## tetragonal NaCs3S2 in P-4m2, no. 115
DFT-HSE06 results
calculated band gap Eg: 2.54 eV

## phenanthrene (C14H10), at 1.5 GPa
r2SCAN+D3(BJ) results
volume: 8.6 Å³/atom
experiment: C14H10 (P21) at ambient pressure: volume = 10.09 Å³/atom (diffraction)

## tetragonal BiGaNi2Hf2 in P-4m2, no. 115, on the lattice of Hf2Pt2GaBi
DFT-PBEsol results
calculated lowest direct bandgap: 0.187 eV

## Ga2TeSe in P3m1, P3m1 order with 33% unlike pairs
rev-vdW-DF2 results
energy per atom referenced to the P-6m2-ordered phase with 33% unlike pairs: 0.910 meV per atom

## trigonal SnZrHfTe6 in P3m1, no. 156
DFT-HSE06 results
remark: doubtful: it includes the strain energy of another functional's geometry
enthalpy of formation: -0.72 eV/atom

## trigonal Nb6Mg3O11 in P-3m1, no. 164, -0.75% biaxial strain in the (10-10) plane
GW (G0W0@r2SCAN) results
calculated band gap Eg: 1.11 eV

## hexagonal Lu3O in P63/mcm, no. 193, +0.8% biaxial strain in the (10-10) plane
DFT-r2SCAN results
DOS near EF (about ±0.2 eV): 0.832 states/eV per atom
total energy per atom referenced to zero strain: 1.224 meV per atom
avg. in-plane stress (+ = tension): 1.154 GPa

## orthorhombic ZnHg3S2Se2 in Cmm2, no. 35, -3% uniaxial strain along [100], other dimensions held
DFT-r2SCAN results
nearest-neighbor distance averaged over all atoms: 2.444 angstrom
shortest bond length from Zn to its first coordination sphere: 2.316 angstrom
longest Zn–X distance (X = first-shell neighbor): 2.456 angstrom